Calculated properties

Compound  Symmetry  System  observed  Method  Calculated E<sub>g</sub> [eV]
orthorhombic palladium iodate  Pbca, no. 61  lattice parameters and atomic positions from r2SCAN+rVV10  -  G₀W₀@r²SCAN  2.79
tetragonal zinc phosphide  -  -  band gap = 1.5 eV (300 K, direct)  SCAN  0.62
perovskite BaZrS3  Pnma  -  band gap = 1.81 eV (distorted perovskite, ceramic, 300 K, photoluminescence)  hybrid DFT (HSE06)  1.82
monoclinic K<sub>3</sub>GdF<sub>6</sub>  P2<sub>1</sub>/c, no. 14  -  -  HSE06+D3  8.42
sillenite Bi<sub>12</sub>TiO<sub>20</sub>  -  -  band gap = 3.1 eV (sillenite, single crystal)  hybrid DFT (HSE06)  3.62
rock-salt BaS  Fm-3m  on the r2SCAN+rVV10 structure  band gap = 3.78 eV  QSGW with the vertex  4.05
vacancy-ordered double perovskite cesium hexaiodostannate  -  lattice parameters and atomic positions from r2SCAN+rVV10  -  evGW0  1.74
NaCeP2Se6  P21/c  -  -  HSE06+D3  2.90
Cs2NaBiCl6  Fm-3m  on the r2SCAN+rVV10 structure  optical gap = 3.1 eV (powder, diffuse reflectance)  mTASK  5.47
cubic barium hexaboride  Pm-3m, no. 221  -  -  RPBE  0.00
rhombohedral lithium tungstate  R-3, no. 148  -  optical gap = 3.5 eV (indirect allowed Tauc fit, UV-Vis Kubelka-Munk Tauc plot)  optB86b-vdW  5.08
orthorhombic barium zinc oxysulfide  Cmcm, no. 63  -  band gap = 3.9 eV (powder, diffuse reflectance)  PBE0  4.12